crystal; symmetry; case; method; remark; result; observed
SrNiPdGaSi; Pma2, No. 28; 2 + 2 superlattice; r2SCAN meta-GGA; -; "density 6.489 g cm⁻³; mean nearest-neighbour (NN) spacing 2.566 Å; lattice constant a 5.976 Å; b-axis lattice constant 9.940 Å; unit-cell edge length c 6.040 Å; mean nearest-neighbour (NN) distance of palladium for a coordination number of 4 2.542 Å"; -
Ti2Fe3Pt3; Pmmm; -; DFT (PBEsol); doubtful; "density 13.17 g cm⁻³; mean nearest-neighbour (NN) spacing 2.615 Å; lattice constant a 3.745 Å; b-axis lattice constant 3.792 Å; unit-cell edge length c 7.536 Å; mean nearest-neighbour (NN) distance of titanium for a coordination number of 12 2.665 Å"; -
VCrPt2; P4/mmm, No. 123; 4 + 4 superlattice; DFT (PBEsol); -; "density 15.15 g cm⁻³; mean nearest-neighbour (NN) spacing 2.653 Å; lattice constant a 2.653 Å; unit-cell edge length c 30.72 Å; mean nearest-neighbour (NN) distance of vanadium for a coordination number of 12 2.688 Å; mean nearest-neighbour (NN) distance of chromium for a coordination number of 12 2.659 Å"; -
GeAsSe; C2/m; -; r²SCAN+D3(BJ); -; "density 5.053 g cm⁻³; mean nearest-neighbour (NN) spacing 2.410 Å; lattice constant a 11.49 Å; b-axis lattice constant 3.840 Å; unit-cell edge length c 6.764 Å; ∠(a, c) of the conventional cell 93.78 degrees"; GeAsSe (Pnna): density = 5.03 g/cm³ (X-ray density, X-ray diffraction)
L12 TiPt3; -; -; r2SCAN meta-GGA; -; "density 17.44 g cm⁻³; mean nearest-neighbour (NN) spacing 2.772 Å; lattice constant a 3.921 Å; mean nearest-neighbour (NN) distance of platinum for a coordination number of 12 2.772 Å"; a = 3.916 Å (experimental value quoted from earlier literature)
Hf2Ta2InGa; P2/c; 2 + 2 superlattice; r2SCAN meta-GGA; -; "density 13.00 g cm⁻³; mean nearest-neighbour (NN) spacing 2.875 Å; lattice constant a 7.565 Å; b-axis lattice constant 6.411 Å; unit-cell edge length c 10.23 Å; ∠(a, c) of the conventional cell 111.6 degrees"; -
Ti2RhAu3; P4mm; -; r2SCAN meta-GGA; -; "density 13.46 g cm⁻³; mean nearest-neighbour (NN) spacing 2.725 Å; lattice constant a 3.365 Å; unit-cell edge length c 8.606 Å; mean nearest-neighbour (NN) distance of titanium for a coordination number of 10 2.787 Å"; -
Zn3Co; I4/mmm, No. 139; -; DFT (PBEsol); -; "density 8.607 g cm⁻³; mean nearest-neighbour (NN) spacing 2.523 Å; lattice constant a 3.569 Å; unit-cell edge length c 7.729 Å; mean nearest-neighbour (NN) distance of zinc for a coordination number of 12 2.594 Å"; -
germanium carbide (GeC); Cmmm, No. 65; -; r2SCAN meta-GGA; -; "density 4.339 g cm⁻³; mean nearest-neighbour (NN) spacing 1.656 Å; lattice constant a 3.999 Å; b-axis lattice constant 9.900 Å; unit-cell edge length c 3.273 Å; mean nearest-neighbour (NN) distance of germanium for a coordination number of 2 1.964 Å"; -
LaAg2AlIn; I4mm; 1 + 1 superlattice; r2SCAN meta-GGA; -; "density 7.169 g cm⁻³; mean nearest-neighbour (NN) spacing 2.779 Å; lattice constant a 4.624 Å; unit-cell edge length c 10.76 Å; mean nearest-neighbour (NN) distance of aluminum for a coordination number of 5 2.609 Å; mean nearest-neighbour (NN) distance of indium for a coordination number of 5 2.753 Å"; -
CoPdMnNi; R-3m, No. 166; 2 + 2 superlattice; DFT (PBEsol); -; "density 9.971 g cm⁻³; mean nearest-neighbour (NN) spacing 2.461 Å; lattice constant a 2.553 Å; unit-cell edge length c 49.37 Å; mean nearest-neighbour (NN) distance of nickel for a coordination number of 12 2.545 Å; mean nearest-neighbour (NN) distance of manganese for a coordination number of 12 2.541 Å"; -
niobium gallium carbide (Nb2GaC); R3m, No. 160; -; r2SCAN meta-GGA; -; "density 7.717 g cm⁻³; mean nearest-neighbour (NN) spacing 2.343 Å; lattice constant a 3.112 Å; mean nearest-neighbour (NN) distance of niobium for a coordination number of 3 2.185 Å"; Nb2GaC (P63/mmc): density = 7.73 g/cm³ (theoretical density from lattice parameters)